DFT results

## BrCu2HgI3 [Cm]
r2SCAN+rVV10 results
atomic volume: 31.1 Å^3/atom

## Ca2Au3Zn [Cm]
r2SCAN results
atomic volume: 21.7 Å^3/atom

## CH3NH3InCl3 [Pm]
r2SCAN+rVV10 results
atomic volume: 13.5 Å^3/atom

## Ge(N2H6)F6·H2O [Pnma]
r2SCAN+rVV10 results
atomic volume: 8.0 Å^3/atom
lab value: volume = 8.47 Å³/atom (diffraction)